DFT results

- Hf$_{4}$Zr$_{2}$S$_{3}$ (hafnium zirconium sulfide) (space group P$\bar{1}$, No. 2): PET-MAD-S 1.6 (machine-learned potential) volume per atom 19.7 A^3/atom
- Pt$_{4}$Cu$_{5}$ intermetallic (space group I4/mmm, No. 139): DFT-r2SCAN volume per atom 13.4 A^3/atom
- RhAuCuZn intermetallic (space group F$\bar{4}$3m, No. 216): DFT-PBEsol volume per atom 13.6 A^3/atom
- Cd$_{2}$Mg$_{2}$Te$_{3}$Se (space group C2, No. 5): DFT-HSE06 volume per atom 32.7 A^3/atom
- Pb$_{5}$S$_{3}$Te$_{2}$ (space group R$\bar{3}$m, No. 166): DFT-r2SCAN volume per atom 29.7 A^3/atom
- Mg$_{3}$ZrCu$_{4}$ intermetallic (space group R$\bar{3}$m, No. 166): DFT-r2SCAN volume per atom 15.7 A^3/atom
- IrSrSi$_{2}$Ge (space group Fmm2, No. 42): PET-MAD-S 1.6 (machine-learned potential) volume per atom 18.9 A^3/atom
- Ti$_{2}$N (titanium nitride) (space group P$\bar{3}$1m, No. 162): DFT-r2SCAN volume per atom 12.2 A^3/atom; vs experiment: Ti2N (I41/amd): volume = 12.58 Å³/atom (diffraction)
- Ti4Fe5Ga (space group P4/mmm): DFT-PBEsol volume per atom 12.2 A^3/atom
- VSn$_{2}$Se$_{6}$ (vanadium tin selenide) (space group R$\bar{3}$, No. 148): r2SCAN+D3(BJ) volume per atom 24.2 A^3/atom
- Sc$_{2}$In$_{3}$ intermetallic (space group P4/m, No. 83): DFT-r2SCAN volume per atom 22.6 A^3/atom
- Cu$_{2}$K$_{2}$Cs$_{8}$O$_{4}$TeS (space group I4/mmm, No. 139): GAM volume per atom 37.7 A^3/atom
- Nb$_{2}$Te$_{3}$ (niobium telluride) (space group P2$_{1}$/m, No. 11): PET-OMat-S (machine-learned potential) (remark: doubtful: it relaxed to a cell whose proportions differ from the given one's by over 8%) volume per atom 27.1 A^3/atom
- Ba$_{3}$LaO$_{4}$ (barium lanthanum oxide) (space group C2/m, No. 12): DFT-PBEsol volume per atom 19.3 A^3/atom
- ZrAuIn$_{2}$ intermetallic (space group P4/mmm, No. 123): SOGGA volume per atom 19.8 A^3/atom
- Sb2Te2O7 (space group C2/m): MACE-MPA-0+D3(BJ) (machine-learned potential) volume per atom 15.5 A^3/atom
- Be$_{2}$GeSiAs$_{3}$P (space group P1, No. 1): MACE-MPA-0+D3(BJ) (machine-learned potential) volume per atom 18.4 A^3/atom
- ScZrP$_{2}$ (scandium zirconium phosphide) (space group R$\bar{3}$m, No. 166): DFT-PBEsol volume per atom 17.9 A^3/atom
- Ba3Pd7In2 (space group C2/m): DFT-r2SCAN volume per atom 21.9 A^3/atom
- In3GaPAs3 (space group P1): PET-MAD-S 1.6 (machine-learned potential) volume per atom 26.3 A^3/atom
- Fe$_{8}$Sn intermetallic (space group I4/mmm, No. 139): PET-OMat-S (machine-learned potential) volume per atom 12.1 A^3/atom
- Ni$_{9}$Ag$_{2}$AuC$_{3}$ (nickel silver gold carbide) (space group P$\bar{3}$m1, No. 164): SevenNet-0 (machine-learned potential) volume per atom 11.3 A^3/atom
- 6H-PbI2 (space group P3m1): rev-vdW-DF2 volume per atom 42.4 A^3/atom; vs experiment: volume = 41.84 Å³/atom (diffraction)
- H4MnO2Cl2 (space group C2/m): PET-OMat-S+D3(BJ) (machine-learned potential) (remark: not the ground state) volume per atom 12.6 A^3/atom; vs experiment: volume = 13.22 Å³/atom (diffraction)